Simulation summary

According to optB88-vdW, TiPdPtTe3Se3 (R3) has a volume of 25.5 A^3/atom. At the r²SCAN+D3(BJ)-ATM level, Cd3Hg3Se2Te4 (C222) shows a volume of 32.8 A^3/atom. At the HSE06 level, Mg5Ni (P4/mmm, #123) shows a volume of 19.6 A^3/atom. According to PBEsol, Cd2MgZn3S2Se4 (P1, #1) has a volume of 23.6 A^3/atom. At the r²SCAN+rVV10+SOC level, W2MoRu (Fm-3m, #225) shows a volume of 15.2 A^3/atom. At the HSE12 level, FeSbAs (Pmn21) shows a volume of 17.0 A^3/atom. At the PBEsol level, TiVTa2C4 (P2/m, #10) shows a volume of 10.2 A^3/atom. According to HSE06, ScNaTe2 (P-421m) has a volume of 28.9 A^3/atom. At the r²SCAN level, ZrHf2CN2 (Imm2, #44) shows a volume of 12.1 A^3/atom. According to PET-OMat-S+D3(BJ) (machine-learned potential), B2Al2PAs3 (Cm, #8) has a volume of 17.5 A^3/atom. According to SOGGA11, TiCo2Ge (I4/mmm) has a volume of 13.1 A^3/atom. At the PET-OMAD-S (machine-learned potential) level, Pd7Tl (I4/mmm, #139) shows a volume of 15.3 A^3/atom. At the optB88-vdW level, CdSnSiO5 (C2/c, #15) (under 8 GPa) shows a volume of 11.8 A^3/atom. According to MACE-MPA-0+D3(BJ) (machine-learned potential), As2OS2 (Cmc21, #36) has a volume of 19.1 A^3/atom. According to r²SCAN, InAl3P2Sb2 (Amm2) has a volume of 25.9 A^3/atom. At the r²SCAN+rVV10 level, PdNi2Ge4 (R-3m, #166) shows a volume of 15.0 A^3/atom. At the HISS level, AgAu5Sn2 (I4/mmm, #139) shows a volume of 18.9 A^3/atom. At the HSE06 level, W3S8O (Cmmm) shows a volume of 26.0 A^3/atom. At the r²SCAN level, V2MoO8 (Cmm2, #35) (-1.5% uniaxial strain parallel to [010]) shows a volume of 13.2 A^3/atom. Measurements on unstrained V2MoO8 (Cmm2) find a volume of 13.18 Å³/atom (diffraction). At the BLYP level, MgCdZn3Se5 (R3m, #160) shows a volume of 27.1 A^3/atom. At the PBEsol level, Ti2ZrNi (P4/mmm, #123) shows a volume of 16.1 A^3/atom. According to PET-OMat-S (machine-learned potential), Pb2Fe2OS2F2 (I4/mmm, #139) (-3% isotropic strain within the (001) plane) has a volume of 16.8 A^3/atom. According to r²SCAN, SnZn3Se3Te (R3m, #160) has a volume of 27.4 A^3/atom. At the r²SCAN level, ZrFeRhGa (F-43m) (at 9 GPa) shows a volume of 13.9 A^3/atom. At the r²SCAN level, Mg2Sc6O (Fm-3m, #225) shows a volume of 20.9 A^3/atom. At the PBEsol level, Ba2LaTaO6 (R-3, #148) (+0.8% uniaxial strain parallel to [1-100]) shows a volume of 15.9 A^3/atom. According to HSE06, BaPAs (P21/m) has a volume of 27.5 A^3/atom. According to PBEsol, Be4ZrTi (Immm) (+1% biaxial strain in the (001) plane) has a volume of 12.4 A^3/atom. According to PBEsol, xenotime-type LuAsO4 (under 6 GPa) has a volume of 12.1 A^3/atom. Measurements on LuAsO4 (I41/amd) at ambient pressure find a volume of 12.53 Å³/atom (diffraction). At the r²SCAN level, Co6ZnGaGe4 (P6/mmm, #191) (remark: doubtful) shows a volume of 13.6 A^3/atom. According to PBEsol, Cu2B2S3Se (C2) (+2% biaxial strain in the (001) plane) has a volume of 14.7 A^3/atom. At the PBEsol level, CuNiO2 (C2/m, #12) shows a volume of 9.3 A^3/atom.